{"compound": "NiAs-type CrSb", "space_group": "P63/mmc", "method": "DFT (PBE)", "volume per atom [Å³ per atom]": 20.5, "experiment": "volume = 19.88 Å³/atom (diffraction)"}
{"compound": "L12 ScAl3", "space_group": "Pm-3m", "system": "at 12 GPa", "method": "DFT (PBE)", "volume per atom [Å³ per atom]": 15.5}
{"compound": "Br3 Cs2 I3 Nb2", "space_group": "#38", "system": "-1% equibiaxial strain in (001)", "method": "DFT-LDA", "volume per atom [Å³ per atom]": 32.0}
{"compound": "ordered In0.5Ga0.5S", "space_group": "#187", "system": "ε_[0001] = -3.6%, uniaxial", "method": "PET-OMAD-S+D3(BJ) (machine-learned potential)", "volume per atom [Å³ per atom]": 21.7}
{"compound": "Hf4 S1 Se6 Te1", "space_group": "#156", "system": "ε_[1-100] = +3%, uniaxial", "method": "PBE+D3(BJ)", "volume per atom [Å³ per atom]": 24.8}
{"compound": "antiperovskite Ca3SbN", "method": "PW91", "volume per atom [Å³ per atom]": 22.9, "experiment": "volume = 22.87 Å³/atom (diffraction)"}
{"compound": "ZrReSi", "space_group": "P-62m", "method": "MACE-MPA-0 (machine-learned potential)", "volume per atom [Å³ per atom]": 16.2}
{"compound": "ordered PtSi0.25Ge0.75", "space_group": "#6", "system": "+1% equibiaxial strain in (010)", "method": "DFT (PBEsol)", "volume per atom [Å³ per atom]": 16.0}